DFT results

Cu₂HgSc₃ (P4/mmm, No. 123) by PBEsol (remark: without LO-TO splitting) → top zone-centre optical mode 236 cm-1
C14H16Cl2N2O6 (P-1), +2.4% biaxial strain in the (100) plane by r²SCAN+D4 (remark: doubtful: the result may have an error that comes from the set-up or the analysis) → harmonic mean of the directional hole effective masses 3.928 m₀
C₅Ge₂Sn₉ (R3m, No. 160) by PBEsol → ΔHf 0.74 eV/atom
AlF₆La (Fm-3m, No. 225), ε_[110] = -1%, uniaxial by AM05 → cell volume per atom 17.9 Å3/atom
Co₆NiPt (C2/m, No. 12), ε_[100] = -1.2%, uniaxial by EAM (force field) → cell volume per atom 11.4 Å3/atom
Co₈Nb₃Sc (R3m, No. 160), lattice fixed to that of ScZr₃Co₈ by r2SCAN → magnetic moment 0.95 μB/atom
IrNi6Cu (P4/mmm) by HSE06 → electronic density of states near the Fermi level (within about 0.2 eV) 0.337 states/eV per atom, spin polarization around the Fermi energy -22.22 %, highest spin magnetic moment among all atomic sites 0.983 μB
AsBi₃Ca₈O₂ (Amm2, No. 38) by r2SCAN → computed VBM–CBM gap 1.35 eV
Ge₂H₂S₃ (R-3, No. 148), at 6 GPa by r²SCAN+D3(BJ) → cell volume per atom 16.5 Å3/atom
C₆H₄Br₂S (P2₁/c, No. 14), at 0.5 GPa by RS-DDH → computed Eg (direct) 4.455 eV
Fe₃Ir₁₃ (Amm2, No. 38) by r²SCAN+rVV10 → electronic density of states near the Fermi level (within about 0.4 eV) 0.884 states/eV per atom, spin polarization around the Fermi energy 0.92 %, highest spin magnetic moment among all atomic sites 3.250 μB
ordered Mg₀.₅Zn₀.₅Se₀.₈₇₅Te₀.₁₂₅ (P3m1, No. 156) by PET-OMat-S (machine-learned potential) (remark: without LO-TO splitting) → top zone-centre optical mode 327 cm-1
O₂S (Aea2, No. 41), ε_[100] = +1.6%, uniaxial by HSE06+D3 → computed VBM–CBM gap 4.52 eV
SnPtS3Se (Pm) by RPA@r²SCAN → ΔHf -0.53 eV/atom
ordered Sn₀.₄Ge₀.₆Se (Immm, No. 71), +3% biaxial strain parallel to (001) by PBEsol → cell volume per atom 24.3 Å3/atom
Al₂Y₃Zn₄ (C2/m, No. 12) by HSE06 → electronic density of states near the Fermi level (within about 0.2 eV) 0.514 states/eV per atom
Al₂Cu₃Ni₂Pt₃ (Pm, No. 6) by TM → magnetic moment 0.12 μB/atom
AlBNP (C2/m, No. 12), lattice fixed to that of GaBNP by r²SCAN+rVV10 → harmonic mean of the directional hole effective masses 0.557 m₀
Sn3Nb2SSe9 (P3m1) by rev-vdW-DF2 → ΔHf -0.51 eV/atom
Na₂O₄ScTi (P2/m, No. 10), +2.4% equibiaxial strain in (001), other strain components zero by TASK → magnetic moment 0.12 μB/atom
H₄SeY₂ (R-3m, No. 166) by PBEsol+SOC → me* 0.51 m₀
CdSr₅ (P4/mmm, No. 123) by SevenNet-0 (machine-learned potential) (remark: without LO-TO splitting) → top zone-centre optical mode 92 cm-1
HgI (F-43m, No. 216), at 0.5 GPa by r²SCAN+D4 → electronic density of states near the Fermi level (within about 0.2 eV) 0.800 states/eV per atom, average Fermi velocity 3.689 10⁵ m/s, enthalpy with the I4/mmm phase taken as zero 427.7 meV/atom
ordered Mg₀.₅Zn₀.₅Na₂SiSe₄ (Amm2, No. 38), at 1 GPa by HSE06 → cell volume per atom 26.2 Å3/atom
Cu3Au-type Cu₃Pd by LDA → cell volume per atom 11.7 Å3/atom; vs experimental value: volume = 12.56 Å³/atom (diffraction)
CsLiNaNiO₂ (I-4m2, No. 119) by PBEsol+DMFT → maximum dynamically screened moment of a d shell in the paramagnetic state 0.977 μB, largest instantaneous d-shell moment m_inst 1.129 μB
CaH₂ (Fm-3m, No. 225), +1% biaxial strain parallel to (001) by r²SCAN0 → cell volume per atom 13.5 Å3/atom; vs experimental value: unstrained CaH2 (Pnma): volume = 12.25 Å³/atom (150 K, diffraction)
Al₄NiSi₂Y (R-3m, No. 166) by PBEsol → electronic density of states near the Fermi level (within about 0.2 eV) 0.246 states/eV per atom, G_Hill 58.20 GPa, Hill Young's modulus EH 145.2 GPa, elastic stiffness coefficient c11 179.7 GPa, elastic stiffness coefficient c12 65.26 GPa, elastic stiffness coefficient c13 52.65 GPa
Ag₂BiIn₅Ni₂ (P3m1, No. 156), at 1 GPa by PET-OMat-S (machine-learned potential) → cell volume per atom 21.4 Å3/atom
GaLa₂Te (R-3m, No. 166) by PET-MAD-S 1.6 (machine-learned potential) (remark: without LO-TO splitting) → top zone-centre optical mode 122 cm-1
HSSc (P-6m2, No. 187) by WC → ΔHf -1.52 eV/atom
Al₃Hf₂Zr₂ (P6/mmm, No. 191), +1% biaxial strain parallel to (0001) by LAK → computed VBM–CBM gap 0.00 eV